{"formula": "GeP", "case": "sheet, two layers, parallel, P over Ge", "xc": "HSE06+D3", "calculated band gap [eV]": 1.36}
{"formula": "KNaCd2Bi2", "sg": "P-3m1", "xc": "HSE06", "density of states within about 0.4 eV of the Fermi level [states/eV per atom]": 0.076}
{"formula": "MoWPt4Pd4", "sg": "P2/m", "case": "1 + 1 superlattice", "xc": "TPSS", "remark": "doubtful: it includes the strain energy of another functional's geometry", "formation energy [eV per atom]": -0.21}
{"formula": "ZrS2", "sg": "Fm-3m", "xc": "PET-OMat-S (machine-learned potential)", "formation energy [eV per atom]": -1.28, "experimental value": "ZrS2 (P-3m1): formation enthalpy = -573 kJ/mol (powder, assessed value from the OECD NEA thermochemical review)"}
{"formula": "ScTiAu2", "sg": "Pmm2", "case": "1 + 1 superlattice", "xc": "HSEsol", "net magnetic moment [μB per atom]": 0.22}
{"formula": "quaternary Heusler MnFeCoGa", "sg": "F-43m", "case": "1/1 superlattice", "xc": "PBEsol", "reflectance at 589 nm [%]": 62.63, "refractive index at 193 nm": 1.815}
{"formula": "LaZrCo2Si2", "sg": "P-3m1", "xc": "v2-sregTM", "density of states within about 0.4 eV of the Fermi level [states/eV per atom]": 0.809}
{"formula": "PbZnSeTe", "case": "freestanding sheet", "xc": "HISS", "calculated band gap [eV]": 2.15}
{"formula": "BeCd2SSe2", "sg": "Imm2", "xc": "optPBE-vdW", "mean electron effective mass [electron masses]": 0.14}
{"formula": "Zr2Ge", "sg": "I4/mcm", "xc": "r2SCAN", "density of states within about 0.4 eV of the Fermi level [states/eV per atom]": 0.517}
{"formula": "Mg2RuIrZn2", "sg": "Cm", "case": "2/2 superlattice", "xc": "PBEsol", "volume [Å³ per atom]": 14.5}
{"formula": "Ti2WAl2Ga", "sg": "C2/m", "xc": "r2SCAN", "mean distance from Ti to its 16 nearest neighbours [Å]": 3.049}
{"formula": "Ca2Al2Ga2SnGe", "sg": "Cmmm", "case": "1 + 1 superlattice", "xc": "r2SCAN", "volume [Å³ per atom]": 21.0}
{"formula": "Hf2As", "sg": "I4/mmm", "xc": "PET-OMAD-S (machine-learned potential)", "bulk modulus [GPa]": 129}
{"formula": "Y4N", "sg": "C2/c", "xc": "PBEsol", "formation energy [eV per atom]": -0.52}
{"formula": "ZrTl6", "sg": "Fm-3m", "xc": "PBEsol", "formation energy [eV per atom]": 0.06}
{"formula": "Cd3S2Se", "sg": "Cc", "xc": "LDA", "remark": "doubtful: it includes the strain energy of another functional's geometry", "formation energy [eV per atom]": -0.63}
{"formula": "Au2NiGa", "sg": "I4/mmm", "xc": "SevenNet-l3i5 (machine-learned potential)", "remark": "doubtful: it relaxed to a cell whose proportions differ from the given one's by over 8%", "elastic constant C44 [GPa]": 29.66, "highest zone-centre vibration of the computed cell [cm⁻¹]": 179.4, "Poisson's ratio (Hill average)": 0.446, "longitudinal speed of sound in a polycrystal [km/s]": 3.343, "transverse speed of sound in a polycrystal [km/s]": 1.045, "elastic Debye temperature [K]": 141.2}
{"formula": "Ga2RuIr", "sg": "Fm-3m", "xc": "optB86b-vdW", "calculated band gap [eV]": 0.00}
{"formula": "Hf2ZrTiSi4", "sg": "Pm", "xc": "SevenNet-0 (machine-learned potential)", "volume [Å³ per atom]": 16.8}
{"formula": "L21 NbCo2Al", "xc": "PBEsol+DMFT", "calculated band gap [eV]": 0.00}
{"formula": "Pd2Pb2SeS", "sg": "Pc", "case": "2/2 superlattice", "xc": "r2SCAN", "mean distance from S to its 4 nearest neighbours [Å]": 2.552, "mean distance from Se to its 4 nearest neighbours [Å]": 2.623}
{"formula": "CsAuHgTeSe", "sg": "Aem2", "case": "1 + 1 superlattice", "xc": "PBEsol", "volume [Å³ per atom]": 33.1}
{"formula": "Fe2RuRhPt2", "sg": "P4mm", "case": "2/2 superlattice", "xc": "r2SCAN", "remark": "doubtful", "density of states within about 0.4 eV of the Fermi level [states/eV per atom]": 0.929, "spin polarisation near the Fermi level [%]": -8.17, "largest spin moment on one atom [μB]": 3.318}